DFT results

- AsMgRb in P4/nmm: r2SCAN meta-GGA (remark: without LO-TO splitting) highest zone-center phonon 294 cm⁻¹
- MgAgScTe3 in Cm: PET-OMat-S (machine-learned potential) (remark: without LO-TO splitting) highest zone-center phonon 243 cm⁻¹
- ordered In0.5Al0.5N in Pmm2: r2SCAN meta-GGA (remark: without LO-TO splitting) highest zone-center phonon 758 cm⁻¹
- GaNbRu3Ti in Amm2: r2SCAN meta-GGA (remark: without LO-TO splitting) highest zone-center phonon 284 cm⁻¹
- CdZn3Se3Te in R3m: DFT-LDA (remark: without LO-TO splitting) highest zone-center phonon 214 cm⁻¹
- vanadium digermanide (VGe2) in I4/mmm, shear strain of +5.4% between the [001] and [110] directions: PET-MAD-S 1.6 (machine-learned potential) (remark: without LO-TO splitting) highest zone-center phonon 271 cm⁻¹
- Al2CaCd2Se6 in P1, using the CaMg2Al2Se6 cell parameters: DFT (PBEsol) (remark: without LO-TO splitting) highest zone-center phonon 382 cm⁻¹
- HgMg2O5Zn2 in R3m, pressure: 12 GPa: r2SCAN meta-GGA (remark: without LO-TO splitting) highest zone-center phonon 684 cm⁻¹
- V2Pt3Zn in P4/mmm, +1.5% uniaxial strain along [001], other dimensions held: SevenNet-l3i5 (machine-learned potential) (remark: without LO-TO splitting) highest zone-center phonon 270 cm⁻¹
- AuInS2 in R-3m: DFT (PBEsol) (remark: without LO-TO splitting) highest zone-center phonon 420 cm⁻¹
- In5Sb3Se3 in Pmm2: PET-OMat-S (machine-learned potential) (remark: without LO-TO splitting) highest zone-center phonon 220 cm⁻¹
- Sc2Ni2Si in Immm: PET-OMat-S (machine-learned potential) (remark: without LO-TO splitting) highest zone-center phonon 379 cm⁻¹
- Ag2MgSiTe4 in I-4: r2SCAN meta-GGA (remark: without LO-TO splitting) highest zone-center phonon 338 cm⁻¹
- aluminium antimonide (AlSb) in P63/mmc: DFT-LDA (remark: without LO-TO splitting) highest zone-center phonon 275 cm⁻¹; vs experiment: AlSb (F-43m): highest zone-centre phonon 319 cm⁻¹ (infrared reststrahlen reflectivity)
- Rh5InAl4 in P4/mmm: HSE06 hybrid DFT (remark: without LO-TO splitting) highest zone-center phonon 414 cm⁻¹
- La2O6SnSr in R3: MACE-MPA-0 (machine-learned potential) (remark: without LO-TO splitting) highest zone-center phonon 544 cm⁻¹